Calculated properties

At the rev-vdW-DF2 level, Ti6HfAl in P-6m2 shows an average DOS within approximately ±0.2 eV of the Fermi level of 0.920 states/eV per atom. According to MS-PBEl, BaAuIn2Si in I4mm has an average DOS within approximately ±0.2 eV of the Fermi level of 0.334 states/eV per atom. According to SCAN, Ta3Ti2CN4 in P-6m2 has an average DOS within approximately ±0.2 eV of the Fermi level of 0.327 states/eV per atom, a DOS spin polarization near EF of 45.20 % and a max. atomic spin moment ms of 0.512 Bohr magnetons. At the MS0 level, MgZr2Rh in P4mm (at 6 GPa) shows an average DOS within approximately ±0.2 eV of the Fermi level of 0.463 states/eV per atom and a Fermi-surface average of vF of 4.169 10⁵ m/s. At the LAK level, aluminum in Fm-3m (-3.6% strain applied along the [111] axis) shows an average DOS within approximately ±0.2 eV of the Fermi level of 0.329 states/eV per atom, a Fermi-surface average of vF of 15.78 10⁵ m/s, a direction-averaged ωp of 12.46 eV, a Drude plasma frequency for light polarized in the basal plane of 12.67 eV, a c-axis unscreened plasma energy of 12.04 eV and a ρ0λ averaged over transport directions of 5.406 10⁻¹⁶ Ω m². As measured, unstrained Al (Fm-3m) has a plasma energy of 12.5 eV (Drude fit to optical data), a plasma energy of 14.76 eV (Drude fit to measurements, epsilon infinity taken as 1), a plasma energy of 15.1 eV (Drude plasma energy) and a product of resistivity and mean free path of 7.6 10⁻¹⁶ Ω m² (single crystal, by Fuchs' model, residual resistivity against thickness). At the HSE level, HfTaNbC2 in Imm2 (+1% biaxial strain in the (001) plane) shows an average DOS within approximately ±0.2 eV of the Fermi level of 0.250 states/eV per atom, a strain energy of 5.011 meV atom⁻¹ and a mean biaxial stress (tension positive) of 5.477 GPa. At the mBEEF level, Ta3Ru in Cmcm shows an average DOS within approximately ±0.2 eV of the Fermi level of 0.474 states/eV per atom. According to HSE, Ni2PdSi2 in P4/mbm has an average DOS within approximately ±0.2 eV of the Fermi level of 0.106 states/eV per atom. At the GGA-PBEsol level, Pd5Mg in Cmmm shows an average DOS within approximately ±0.2 eV of the Fermi level of 1.044 states/eV per atom, a Voigt–Reuss–Hill shear modulus of 59.41 GPa, a Hill-averaged Young's modulus of 159.5 GPa, a polycrystalline Poisson's ratio ν (Hill average) of 0.342, an isotropic aggregate VP of 4.867 km s⁻¹ and a polycrystalline shear wave velocity of 2.385 km s⁻¹. According to HSE, GeSi5C2 in Amm2 (at 4.5 GPa) has an average DOS within approximately ±0.2 eV of the Fermi level of 0.048 states/eV per atom. According to r²SCAN, BeZnPbSiAs4 in I-4 (on the lattice of BeZnGeSiAs4) has an average DOS within approximately ±0.2 eV of the Fermi level of 0.014 states/eV per atom. At the OFR2 level, Nb2WMo2 in I4/mmm shows an average DOS within approximately ±0.2 eV of the Fermi level of 0.542 states/eV per atom. At the OFR2 level, LaCu2GaGe in I4mm shows an average DOS within approximately ±0.2 eV of the Fermi level of 0.373 states/eV per atom. At the GGA-PBEsol level, NiBi2 in C2/m (+2.4% uniaxial strain along [001]) shows an average DOS within approximately ±0.2 eV of the Fermi level of 0.463 states/eV per atom, a strain energy of 2.703 meV atom⁻¹ and a σ (uniaxial, tension positive) of 1.528 GPa. According to DFT-LDA, Nb2Cr3Mo in R-3m has an average DOS within approximately ±0.2 eV of the Fermi level of 1.247 states/eV per atom. According to DFT-LDA, Cr3Si-type Ti3Pt (sheared by +4.5% between the [001] and [110] axes) has an average DOS within approximately ±0.2 eV of the Fermi level of 1.250 states/eV per atom. According to GGA-PBEsol, MnCo in Pmma (biaxial ε∥ = +0.5%, (001) plane) has an average DOS within approximately ±0.2 eV of the Fermi level of 1.002 states/eV per atom, a Fermi-surface average of vF of 2.752 10⁵ m/s, a strain energy of 1.094 meV atom⁻¹ and a mean biaxial stress (tension positive) of 3.235 GPa. According to r²SCAN, TaPdAl in I4mm has an average DOS within approximately ±0.2 eV of the Fermi level of 0.326 states/eV per atom, a Fermi-surface average of vF of 5.060 10⁵ m/s, a direction-averaged ωp of 4.150 eV, a Drude plasma frequency for light polarized in the basal plane of 4.340 eV, a c-axis unscreened plasma energy of 3.743 eV and a ρ0λ averaged over transport directions of 16.22 10⁻¹⁶ Ω m². At the vdW-DF3-opt2 level, L12 TaIr3 in Pm-3m shows an average DOS within approximately ±0.2 eV of the Fermi level of 0.371 states/eV per atom and a Fermi-surface average of vF of 6.146 10⁵ m/s. According to HSE, CrAg3Se4 in P-43m (remark: doubtful: the cell isn't fully relaxed) has an average DOS within approximately ±0.2 eV of the Fermi level of 0.547 states/eV per atom, a DOS spin polarization near EF of 17.51 %, a Voigt–Reuss–Hill shear modulus of 2.96 GPa, a Hill-averaged Young's modulus of 8.41 GPa, a C11 of 31.59 GPa and a C12 of 11.03 GPa. At the HSE level, PdCuAl2 in Fm-3m shows an average DOS within approximately ±0.2 eV of the Fermi level of 0.167 states/eV per atom and a Fermi-surface average of vF of 14.66 10⁵ m/s. At the r2SCAN+rVV10 level, Sc3FeO in Pm-3m (biaxial ε∥ = -0.5%, (111) plane) shows an average DOS within approximately ±0.2 eV of the Fermi level of 0.932 states/eV per atom, a DOS spin polarization near EF of 40.91 %, a max. atomic spin moment ms of 2.852 Bohr magnetons, a strain energy of 0.529 meV atom⁻¹ and a mean biaxial stress (tension positive) of -1.119 GPa. According to r2SCAN+rVV10, SnSeTe in P-3m1 (in the unit cell of PtSeTe) has an average DOS within approximately ±0.2 eV of the Fermi level of 0.360 states/eV per atom. According to r²SCAN, Hf2V2CN2 in Imm2 has an average DOS within approximately ±0.2 eV of the Fermi level of 0.534 states/eV per atom. According to sX-LDA, ScPtAg2 in P4/mmm (at 10 GPa) has an average DOS within approximately ±0.2 eV of the Fermi level of 0.510 states/eV per atom and a Fermi-surface average of vF of 5.860 10⁵ m/s. According to BEEF-vdW, HfTaAl2 in Cmmm has an average DOS within approximately ±0.2 eV of the Fermi level of 0.561 states/eV per atom, a Fermi-surface average of vF of 5.020 10⁵ m/s, a direction-averaged ωp of 5.462 eV and a ρ0λ averaged over transport directions of 10.21 10⁻¹⁶ Ω m². According to PBEsol+D3(BJ), LaCuTe in P4/nmm has an average DOS within approximately ±0.2 eV of the Fermi level of 0.177 states/eV per atom. According to r²SCAN, MgSn4Se5 in R-3m has an average DOS within approximately ±0.2 eV of the Fermi level of 0.023 states/eV per atom. At the HSE level, Al4PN2Sb in P-4m2 shows an average DOS within approximately ±0.2 eV of the Fermi level of 0.169 states/eV per atom. According to SCAN, Cu2STe in P-4m2 (+0.8% biaxial strain in the (100) plane) has an average DOS within approximately ±0.2 eV of the Fermi level of 0.593 states/eV per atom and a Fermi-surface average of vF of 4.840 10⁵ m/s. According to r2SCAN+SOC, Cs2HgI in Cmcm (on the lattice of Cs2HgBr) has an average DOS within approximately ±0.2 eV of the Fermi level of 0.451 states/eV per atom. At the HSE level, Heusler MgNi2In in Fm-3m shows an average DOS within approximately ±0.2 eV of the Fermi level of 0.406 states/eV per atom and a Fermi-surface average of vF of 8.450 10⁵ m/s.